DFT results

Mg2ZnN2 (I4/mmm) by evGW0 → computed energy gap 3.36 eV
Ag2V2Te3 (P6_3/mmc, #194), temperature: 300 by Boltzmann equation in the hybrid HSE06 (remark: without scattering by spins) → average κ_L at room temperature (HSE06, BTE) 0.93 W m⁻¹ K⁻¹, phonon thermal conductivity κ_ph in the direction where it is lowest, from the Boltzmann equation with HSE06 at room temperature 0.84 W m⁻¹ K⁻¹, max/min LTC anisotropy at room temperature (DFT-HSE06 + BTE) 1.32
cubic perovskite BaBiO3 by r2SCAN+rVV10 → magnetic moment per atom 0.00 Bohr magnetons per atom
Ti2AlC MAX phase (P63/mmc), element: Al by r2SCAN, harmonic → lowest Γ-point optical phonon frequency (r2SCAN, negative if imaginary) 99 cm-1, highest zone-centre mode frequency from r²SCAN, neglecting LO–TO splitting 651 cm-1, lowest cell-doubling phonon frequency (r2SCAN, negative if imaginary) 63 cm-1, frequency of the most unstable phonon mode from r2SCAN (negative, or 0 if all modes are stable) 0 cm-1, maximum phonon energy ħω_max (r²SCAN) 687 cm-1, avg. phonon freq. (DFT, r2SCAN) 353 cm-1
BaLaScZrO6 (R3, #146) by r2SCAN meta-GGA → V/N 14.2 Å³/atom
CdGaSbTe (R3m, #160) by r2SCAN meta-GGA → magnetic moment per atom 0.00 Bohr magnetons per atom
LiGaGe2N4 (I-4, #82) by r2SCAN meta-GGA → heat of formation -0.50 eV/atom
LiIn3Ta2O6 (P6_3/mcm, #193) by r2SCAN+rVV10, for the best-conducting or the mean polarisation → lowest plasmon energy (best-conducting or mean polarization) 3.90 eV
Be3N2 (P2_13, #198) by r2SCAN+rVV10 → heat of formation -1.08 eV/atom; vs experimental value: Be3N2 (α, Ia-3): formation enthalpy = -588.3 kJ/mol (single crystal, 298.15 K, reaction calorimetry)
PdSiSe3 (C2/m, #12) by G0W0 from r2SCAN → G0W0 Fermi surface complexity factor for electrons 2.5, G₀W₀ conduction-band effective mass in the light-mass direction 0.33 m_e, G0W0 electron effective mass along the heaviest direction 1.80 m_e, assured n-type complexity factor calculated with G0W0 2.5, assured m*_DOS,e (G₀W₀) 0.86 m_e
TcGa2Sn (P-42_1m, #113) by r2SCAN+rVV10 → increase in Raman shift of the highest-energy Raman-allowed mode under a linear compression of 1% 17.7 cm-1
CaScAsSe (R3m, #160), temperature: 300 by Boltzmann equation in r2SCAN → average κ_L (r2SCAN, 300 K) 8.7 W m⁻¹ K⁻¹, lowest directional κ_L at room temperature (r2SCAN, phonon BTE) 7.86 W m⁻¹ K⁻¹, lattice thermal conductivity anisotropy ratio κ_max/κ_min at room temperature (BTE, r2SCAN) 1.16, mean phonon Γ/ω at room temperature (r2SCAN BTE) 0.91 %, r2SCAN BTE coherent share of κ_lat at room temperature 1.25 %
Ag3BiO3 (R3c), (11-20) surface by r2SCAN+rVV10 → ionisation energy 5.40 eV
CdGaAsS (Pmn21) by r2SCAN meta-GGA → compression modulus 65 GPa
MnCo5Ge2 (1 1 2) (P4/mmm, #123) by r2SCAN meta-GGA → E_vac − E_F 4.61 eV
CaAl2Si2-type BaMg2As2, carriers: holes by a thermal average over PBEsol's bands (fitted to HSE06's, with spin-orbit coupling) → hole conductivity effective mass (HSE06 bands) 0.569 m_e
Hf3ON3 (I-43m, #217) by r2SCAN meta-GGA → heat of formation -2.21 eV/atom
LiInGaAsS2 (Imm2, #44) by r2SCAN meta-GGA → magnetic moment per atom 0.00 Bohr magnetons per atom
TiW3O8 (Pm) by r2SCAN+U → elastic shear modulus 123 GPa, Young's modulus E 312 GPa
CoNiBe2 (1 1 0) (P4/mmm, #123), nonmagnetic calculation by r2SCAN meta-GGA → E_vac − E_F 5.05 eV
Sr2CaAlO4F (Fmmm, #69) by r2SCAN meta-GGA → heat of formation -3.38 eV/atom
PrRu4B4 (P4_2/n, #86) by r2SCAN meta-GGA → V/N 12.6 Å³/atom
Cu2BN (P-3m1, #164) by r2SCAN meta-GGA → V/N 10.7 Å³/atom
SrNdGaGeO6 (P-1, #2) by r2SCAN meta-GGA → elastic shear modulus 90.2 GPa, Young's modulus E 234 GPa
CdGa2GeAs4 (I-42m, #121) by r2SCAN+rVV10 → calculated density 5.47 g/cc, energy relative to competing phases 12 meV/atom, cohesive energy of the solid 3.24 eV/atom
WN2H (P3m1) by r2SCAN meta-GGA → lowest plasma energy E_p over electric-field directions 0.61 eV, middle principal plasma frequency normalised by the highest 1, α_sol (flat surface) 65 %, light transmittance τ_v of a layer of thickness 10 nm under daylight illumination 41 %, quasi-static Q_LSPR (−ε_1/ε_2) at 633 nm 0.00, reflectance R at λ = 633 nm 34 %
LiAgGe2Cl6 (Pa-3, #205) by r2SCAN meta-GGA → V/N 25.2 Å³/atom
C15 Laves phase BaPd2 (Fd-3m), (100) surface by r2SCAN+rVV10 → specific surface energy 1.18 J/m^2
Y2Mg2Ru (I4/mmm, #139) by r2SCAN+rVV10 → ħω_p (largest principal component) 5.13 eV, largest minus smallest principal plasma frequency 1.04 eV
NaPb2LaSnSe5 (Cm, #8) by r2SCAN meta-GGA → V/N 28.8 Å³/atom
MgZn3Sb4 (P2_1, #4) by r2SCAN meta-GGA → V/N 25.4 Å³/atom
KF (Fm-3m, #225) by r2SCAN meta-GGA → V/N 18.8 Å³/atom; vs experimental value: volume = 19.11 Å³/atom (diffraction)